chalcopyrite NaPN2 (I-42d): theory against experiment

Lattice constant a. Calculations give 4.967 Å with PBEsol and 4.959 Å with r2SCAN. In the lab it is 4.972 Å (diffraction).

Volume. Calculations give 11.06 Å³/atom with PBE, 10.72 Å³/atom with AFQMC on the volume (with the RPA's size correction), 11.01 Å³/atom with PET-OMat-S (machine-learned potential), 10.73 Å³/atom with r2SCAN, 10.72 Å³/atom with PBE0, 10.75 Å³/atom with the RPA on the volume (on PBEsol's orbitals), 10.73 Å³/atom with HSE06, 10.66 Å³/atom with r²SCANh, 10.68 Å³/atom with PET-OMat-S+D3(BJ) (machine-learned potential), 10.81 Å³/atom with PBEsol, 10.83 Å³/atom with PET-OMAD-S (machine-learned potential), 10.55 Å³/atom with LDA, 10.65 Å³/atom with r²SCAN+rVV10 and 10.73 Å³/atom with AFQMC on the volume (with the RPA's size correction and r²SCAN's curve). In the lab it is 10.78 Å³/atom (diffraction).

Lattice constant c. Calculations give 6.983 Å with r2SCAN and 7.011 Å with PBEsol. Measurements give 6.976 Å (diffraction).